Formula  Space group  Case  Functional  Result  experimental value
NiCu2In3  P3m1  on the lattice of NiAg2In3  BLYP  density of states within about 0.2 eV of the Fermi energy 0.454 states/eV per atom  -
Ba₂Pt₃CuSn₄  P-4m2  uniaxially strained by +4.5% along [001]  PBEsol  average volume per atom 24 Å³/atom  -
Cu6TiWSe8  F-43m  -  TPSSh  computed E_g 1.6 eV  -
Zr₄B₃C  Pm-3m  -  BLYP  density of states within about 0.2 eV of the Fermi energy 0.505 states/eV per atom  -
C₄H₁₀Br₂CuN₁₀  P-1  at 4 GPa  rVV10  average volume per atom 9 Å³/atom  C4H10Br2CuN10 (P-1) at ambient pressure: volume 11.06 Å³/atom (295 K, diffraction)
LaAg₅Se₄  C2/m  -  r2SCAN-L  average volume per atom 25 Å³/atom  -
MoB₄  Immm  -  PET-OMat-S (machine-learned potential)  arithmetic mean of the Voigt and Reuss shear moduli 222.0 GPa; Hill-averaged Young's modulus 513.1 GPa; Poisson's ratio ν_H in the Hill approximation 0.156; longitudinal sound speed in the polycrystalline material 10.04 km s⁻¹; v_t (polycrystal) 6.410 km s⁻¹; θ_D from elastic constants 1025 K  -
C18H12N4  P-1  at 0.5 GPa  HISS  computed lowest direct bandgap 2.540 eV  -
Mg₂CdBr₆  C2/m  -  LDA  electron effective mass 0.49 mₑ  -
HfZrPtS6  P3m1  -  vdW-DF3-opt2  average volume per atom 21 Å³/atom  -
ordered Cd₀.₅Zn₀.₅Se₀.₂₅Te₀.₇₅  P3m1  -  r²SCAN  a 4.386 Å; c 14.58 Å; D_calc 5.588 g cm⁻³; mean nearest-neighbour distance 2.659 Å  -
HgPbMn₂Te₄  C2/m  -  PBEsol  formation energy -0.1 eV atom⁻¹  -